Calculated properties

Crystal & Symmetry & Case & experiment & Functional & Remark & Result \\
\hline
Ti$_{3}$V$_{3}$Al$_{2}$C$_{4}$ & P3m1, trigonal & in the Ti$_{3}$Ta$_{3}$Al$_{2}$C$_{4}$ lattice & - & WC & - & N(E) within ~0.4 eV of E$_{F}$ 0.495 states/eV per atom \\
Fe$_{7}$Ge$_{4}$ & P$\bar{6}$m2, hexagonal & biaxially strained by +1% in the (11$\bar{2}$0) plane & - & GGA-PBE & - & N(E) within ~0.4 eV of E$_{F}$ 0.835 states/eV per atom; DOS spin polarization near E$_{F}$ -32.33 %; maximum atom-resolved spin moment 2.406 Bohr magnetons; elastic strain energy 1.997 meV per atom; average in-plane normal stress (+ tensile, − compressive) 2.328 GPa \\
LaMn$_{2}$Ge$_{2}$ & I4/mmm, tetragonal & ferromagnetic order & LaMn2Ge2 (I4/mmm): ordered moment = 3 μB (for Mn, 2 K, neutron diffraction) & GGA-PBEsol & - & N(E) within ~0.4 eV of E$_{F}$ 0.683 states/eV per atom; DOS spin polarization near E$_{F}$ -22.86 %; maximum atom-resolved spin moment 1.956 Bohr magnetons \\
Pt4Pd3NiSi8 & Pm & +3% biaxial strain in the (001) plane & - & r²SCAN & - & N(E) within ~0.4 eV of E$_{F}$ 0.288 states/eV per atom; average in-plane normal stress (+ tensile, − compressive) 7.616 GPa \\
MoVS4 & P-3m1 & +1% uniaxial strain along [1-100], other dimensions held & - & PBE+D3(BJ) & - & N(E) within ~0.4 eV of E$_{F}$ 0.270 states/eV per atom; DOS spin polarization near E$_{F}$ -19.59 %; maximum atom-resolved spin moment 0.735 Bohr magnetons; elastic strain energy 0.937 meV per atom; axial stress under uniaxial loading (tensile positive) 2.022 GPa \\
Fe & I4/mmm & - & Fe (γ, Fm-3m): ordered moment = 0.7 μB (for Fe, neutron diffraction) & r²SCAN & - & N(E) within ~0.4 eV of E$_{F}$ 1.138 states/eV per atom; maximum atom-resolved spin moment 2.282 Bohr magnetons \\
SnSi$_{2}$ & P3m1, trigonal & in the GeSi$_{2}$ lattice & - & DFT-LDA & - & N(E) within ~0.4 eV of E$_{F}$ 0.110 states/eV per atom \\
Sn$_{3}$C$_{2}$Ge & Cm, monoclinic & - & - & r²SCAN & - & N(E) within ~0.4 eV of E$_{F}$ 0.104 states/eV per atom \\
PdAu$_{3}$Sn$_{2}$ & C2/m, monoclinic & - & - & GGA-PBE & - & N(E) within ~0.4 eV of E$_{F}$ 0.389 states/eV per atom \\
WNb$_{3}$Te$_{8}$ & Imm2, orthorhombic & - & - & DFT-LDA & doubtful & N(E) within ~0.4 eV of E$_{F}$ 0.640 states/eV per atom \\
Cr$_{2}$AgTe$_{4}$ & Fd$\bar{3}$m, cubic & biaxially strained by +1% in the (001) plane & - & vdW-DF-cx & - & N(E) within ~0.4 eV of E$_{F}$ 0.326 states/eV per atom; DOS spin polarization near E$_{F}$ 37.33 %; maximum atom-resolved spin moment 2.921 Bohr magnetons \\
HfW3Mo2N6 & P-3m1 & +1% biaxial strain in the (0001) plane & - & GGA-PBEsol & - & N(E) within ~0.4 eV of E$_{F}$ 0.392 states/eV per atom; elastic strain energy 3.777 meV per atom; average in-plane normal stress (+ tensile, − compressive) 6.594 GPa \\
V$_{2}$WMoS$_{8}$ & Pmm2, orthorhombic & biaxially strained by -0.75% in the (010) plane & - & r²SCAN+rVV10 & doubtful & N(E) within ~0.4 eV of E$_{F}$ 0.430 states/eV per atom \\
WTi3O8 & C2/m & +1% biaxial strain in the (001) plane & - & DFT-LDA & - & N(E) within ~0.4 eV of E$_{F}$ 0.526 states/eV per atom; maximum atom-resolved spin moment 0.001 Bohr magnetons \\
WMo2VSe8 & Pmm2 & on the lattice of WMo2VS8 & - & GGA-PBE & doubtful & N(E) within ~0.4 eV of E$_{F}$ 0.285 states/eV per atom \\
SiMo$_{4}$Ge$_{7}$ & Pm, monoclinic & - & - & GGA-PBE & - & N(E) within ~0.4 eV of E$_{F}$ 0.149 states/eV per atom \\
SiC & Pmm2, orthorhombic & biaxially strained by +4.5% in the (100) plane, cell otherwise fixed & - & DFT-LDA & - & N(E) within ~0.4 eV of E$_{F}$ 0.155 states/eV per atom \\
Nb$_{8}$Ni$_{2}$SnSi & P422, tetragonal & biaxially strained by +2.25% in the (110) plane & - & GGA-PBEsol & - & N(E) within ~0.4 eV of E$_{F}$ 0.942 states/eV per atom; elastic strain energy 16.07 meV per atom; average in-plane normal stress (+ tensile, − compressive) 6.920 GPa \\
pyrochlore Cd$_{2}$Os$_{2}$O$_{7}$ & - & -1% axial strain in the [111] direction & - & r²SCAN & - & N(E) within ~0.4 eV of E$_{F}$ 0.544 states/eV per atom; elastic strain energy 1.038 meV per atom; axial stress under uniaxial loading (tensile positive) -2.571 GPa \\
AlB$_{6}$As$_{7}$ & Fmm2, orthorhombic & - & - & GFN1-xTB (tight binding) & - & N(E) within ~0.4 eV of E$_{F}$ 0.061 states/eV per atom \\
Sn$_{2}$CuO$_{3}$ & Cmm2, orthorhombic & - & - & r²SCAN+rVV10 & - & N(E) within ~0.4 eV of E$_{F}$ 0.253 states/eV per atom \\
NbMo3Se4Te4 & P3m1 & - & - & DFT-LDA & doubtful & N(E) within ~0.4 eV of E$_{F}$ 0.286 states/eV per atom \\
NiMn & P4/mmm, tetragonal & - & - & GGA-PBEsol & - & N(E) within ~0.4 eV of E$_{F}$ 0.956 states/eV per atom; maximum atom-resolved spin moment 2.731 Bohr magnetons \\
Mg2Cu & P6222 & +2% uniaxial strain along [1-100] & - & r²SCAN & - & N(E) within ~0.4 eV of E$_{F}$ 0.304 states/eV per atom; elastic strain energy 1.533 meV per atom; axial stress under uniaxial loading (tensile positive) 1.517 GPa \\
Ca$_{2}$Cu & Pnma, orthorhombic & +3.6% axial strain in the [100] direction & - & PBE+D3(BJ) & - & N(E) within ~0.4 eV of E$_{F}$ 0.790 states/eV per atom; elastic strain energy 3.397 meV per atom; axial stress under uniaxial loading (tensile positive) 0.870 GPa \\
BaFe$_{2}$S$_{3}$ & Cmcm, orthorhombic & under +3% shear between [100] and [001] & - & AM05 & - & N(E) within ~0.4 eV of E$_{F}$ 0.627 states/eV per atom \\
Ag$_{3}$CuAl$_{8}$ & C222, orthorhombic & - & - & GGA-PBE & doubtful & N(E) within ~0.4 eV of E$_{F}$ 0.302 states/eV per atom \\
InB5N5P & P3m1 & - & - & DFT-LDA & - & N(E) within ~0.4 eV of E$_{F}$ 0.276 states/eV per atom \\
Si$_{11}$C & Pm, monoclinic & biaxially strained by +1% in the (001) plane & - & r²SCAN & - & N(E) within ~0.4 eV of E$_{F}$ 0.043 states/eV per atom; elastic strain energy 2.602 meV per atom; average in-plane normal stress (+ tensile, − compressive) 2.289 GPa \\
La$_{3}$FeAl$_{2}$O$_{9}$ & P4/mmm, tetragonal & - & - & GGA-PBE & - & N(E) within ~0.4 eV of E$_{F}$ 0.183 states/eV per atom; DOS spin polarization near E$_{F}$ -59.00 % \\
Ti$_{3}$Mo$_{3}$Al$_{2}$C$_{4}$ & P$\bar{3}$m1, trigonal & at 12 GPa & - & GGA-PBEsol & doubtful: the average over energy may be far from the value at the Fermi level itself, and can even change the other way & N(E) within ~0.4 eV of E$_{F}$ 0.419 states/eV per atom \\
NbFe6Ge6 & P6/mmm & - & ordered moment = 2.05 μB (for Fe, 2 K, powder neutron diffraction) & GGA-PBE & - & N(E) within ~0.4 eV of E$_{F}$ 0.858 states/eV per atom; DOS spin polarization near E$_{F}$ -22.77 %; maximum atom-resolved spin moment 1.970 Bohr magnetons \\